| Formula | Symmetry | Case | Theory | Remark | Result | observed |
|---|---|---|---|---|---|---|
| trigonal Al2Ni | P-3m1 | (11-20) surface, film 5.6 angstroms in thickness | DFT-PBE | - | density of electronic states g(E) within roughly 0.2 eV on either side of the Fermi level 0.612 states/eV per atom | - |
| cubic TiNaKF6 | F-43m | Cs_K defect, 1 out of 4 | LAK | doubtful: it includes the strain energy of another functional's geometry | substitution energy 0.07 eV | - |
| Mg2CdZnO4 | Cm | (010) surface, 8.4 Å film | hybrid DFT (HSE06) | - | calculated energy band gap 3.07 eV | - |
| monoclinic NbTiO4 | P21/c | (001) surface, film 7.6 angstroms in thickness | DFT-PBE | - | work function Φ 4.03 eV | - |
| trigonal AlBiS3 | P3m1 | freestanding sheet, 2 monolayers | r2SCAN+D4 | - | calculated min. direct gap 1.106 eV | - |
| orthorhombic Pt2TaSc | Amm2 | (010) surface, film 7.3 angstroms in thickness | DFT-PBEsol | - | density of electronic states g(E) within roughly 0.2 eV on either side of the Fermi level 0.683 states/eV per atom | - |
| tetragonal SnTi2N3Br | P4/mmm | (110) surface, film 10.8 angstroms in thickness | DFT-PBEsol | - | average nearest-neighbor distance ⟨d_NN⟩ 2.118 Å; distance between the top and bottom atomic planes of the slab 10.55 Å; minimum distance between any two atoms 1.917 Å | - |
| orthorhombic ordered W0.25Mo0.75Se2 | Pmm2 | - | PBE+D3(BJ) | - | average volume per atom 19.7 Å3/atom | - |
| Ni | - | (001)-oriented film, ~9 Å thick, outermost Ni replaced by Fe | DFT-PBEsol | - | density of electronic states g(E) within roughly 0.2 eV on either side of the Fermi level 1.280 states/eV per atom; spin polarization near the Fermi level -66.01 %; highest spin moment of any atom 2.676 Bohr magnetons | - |
| rutile MgF2 | P42/mnm | F_i (q = 0) defect, supercell of 24 atoms | DFT-PBEsol | - | calculated maximum bandgap in the neighbourhood of the Fermi energy 5.550 eV; calculated HOMO-LUMO gap 1.288 eV | undoped MgF2 (P42/mnm): band gap = 12.4 eV (reflectance) |
| tetragonal Zr2Cu | I4/mmm | (110) surface, film 9.0 angstroms in thickness | MS2 | - | density of electronic states g(E) within roughly 0.2 eV on either side of the Fermi level 1.261 states/eV per atom | - |
| tetragonal Al2Pt | I4/mcm | - | DFT-PBE | - | density of electronic states g(E) within roughly 0.2 eV on either side of the Fermi level 0.382 states/eV per atom | - |
| monoclinic ordered Si0.5Ge2.5N4 | Pm | - | DFT-PBEsol | doubtful | ΔE_f -0.36 eV per atom | - |
| tetragonal Y7LaO8H8 | P4mm | - | PBE0@PBE | - | calculated energy band gap 3.94 eV | - |
| trigonal Al2InSrAs | P3m1 | Pb_As defect, 1 out of 6 | LAK | - | density of electronic states g(E) within roughly 0.4 eV on either side of the Fermi level 0.286 states/eV per atom | - |
| triclinic HgCdAg2As2S6 | P1 | - | DFT-PBEsol | - | CBM effective mass 0.50 m_e | - |